Calculations on orthorhombic WGeSi (space group Cmcm, No. 63) (+0.8% uniaxial deformation along [100]) with LDA yield a strain energy per atom of 1.176 meV per atom and a stress along the uniaxial loading direction (positive for tension) of 3.459 GPa. With PBE, we obtain for monoclinic Cu₂H₂OS (space group Pm, No. 6) (-1.6% uniaxial deformation along [010]) (remark: doubtful: the gap is so narrow that the bands may be crossed or inverted) a calculated energy gap of 0.02 eV. With PBE, we obtain for L12 Fe3Ga (space group Pm-3m) an a of 3.656 Å, a calculated density of 8.062 g/cm3, a mean nearest-neighbour distance of 2.585 Å, a d_min(Ga–first shell) of 2.585 Å and a maximum distance from Ga to its first-shell neighbors of 2.585 Å. As measured, it has a = 3.701 Å (diffraction). With PET-OMat-S (machine-learned potential), we obtain for cubic RuSi₂ (space group Fm3̄m, No. 225) a wavenumber of the lowest-lying optical phonon at the Brillouin zone centre (negative if imaginary) of 270.8 cm⁻¹. Calculations on orthorhombic Sc₂InN₃ (space group Immm, No. 71) with PET-MAD-S 1.6 (machine-learned potential) yield a bulk modulus B of 194 GPa. With PBEsol, we obtain for cubic VCoSi (space group F4̄3m, No. 216) (under biaxial strain of +2% in the (001) plane) (remark: without LO-TO splitting) a highest optical phonon frequency at Γ of 374 cm⁻¹. With PBEsol, we obtain for a 2D sheet of VMoTe₄ (same cell size and shape as WMoTe₄) a calculated energy gap of 0.00 eV. Calculations on W2SSeTe2 (space group P3m1) (+1.5% biaxial strain in the (0001) plane) with rev-vdW-DF2 yield a conduction-band effective mass of 0.59 m_e. With MACE-MPA-0 (machine-learned potential), we obtain for Ce2Pt2CdPb (space group Cm) (+1.5% biaxial strain in the (001) plane) a strain energy per atom of 3.894 meV per atom and a mean in-plane stress σ∥ (positive = tensile) of 1.633 GPa. With r2SCAN0, we obtain for SrBi2TiO6 (space group R32) a calculated minimum direct band gap of 2.466 eV. With PBE0, we obtain for KCr3O8 (space group C2/m) (spins ferromagnetic) a net spin moment of 0.25 Bohr magnetons per atom. With rVV10, we obtain for orthorhombic PbZnO₂ (space group Pmma, No. 51) a calculated energy gap of 0.69 eV. Calculations on InSbSe2Te (space group R3m) with SevenNet-l3i5+D3(BJ) (machine-learned potential) yield a wavenumber of the lowest-lying optical phonon at the Brillouin zone centre (negative if imaginary) of 48.50 cm⁻¹. Calculations on orthorhombic TaTi₃Zn₂Si₂ (space group Cmme, No. 67) with optB88-vdW yield a calculated energy gap of 0.00 eV. Calculations on trigonal ordered Ga₀.₅Al₀.₅N (space group P3m1, No. 156) (+2% uniaxial deformation along [112̄0]) with HSE06 yield a calculated minimum direct band gap of 4.095 eV. Calculations on Ti4H5 (space group P-42m) with TPSS (remark: doubtful: it includes the strain energy of another functional's geometry) yield an E_f of -0.45 eV per atom. Calculations on Al4PAs3 (space group Pmm2) (+3% biaxial strain in the (001) plane) with LDA yield a calculated energy gap of 1.10 eV. Calculations on Ga3SbN4 (space group P3m1) (on the lattice of Ga3AlN4) with r2SCAN+SOC yield an electronic DOS g(EF) of 0.171 states/eV per atom. With rigid-ion Morse (force field), we obtain for TiSi2O6 (space group C2) (+1.5% biaxial strain in the (001) plane, other dimensions held) (remark: without LO-TO splitting) a highest optical phonon frequency at Γ of 1032 cm⁻¹. Calculations on orthorhombic Ta₂O₅ (space group Pbam, No. 55) with PBEsol yield a total energy with respect to the I4/mmm structure of -55.47 meV per atom. With MACE-MPA-0 (machine-learned potential), we obtain for tetragonal WCu (space group P4/nmm, No. 129) a volume per atom of 14.0 A^3/atom. Calculations on Cd5S3Se2 (space group I-4m2) with LDA yield a GH of 17.48 GPa, a Young's modulus E in the Hill approximation of 47.87 GPa, an elastic constant C11 of 90.63 GPa, an elastic constant C12 of 38.65 GPa and an elastic constant C13 of 54.20 GPa. With LDA, we obtain for monoclinic NaInW₂O₈ (space group P2/c, No. 13) (P2/c-type order, 0% pairs of dissimilar atoms) an E_f of -2.39 eV per atom. Calculations on tetragonal ordered W₀.₇₅Mo₀.₂₅O₃ (space group I4mm, No. 107) (+1.6% uniaxial deformation along [001]) with PET-OMat-S (machine-learned potential) yield a strain energy per atom of 1.904 meV per atom and a stress along the uniaxial loading direction (positive for tension) of 2.491 GPa.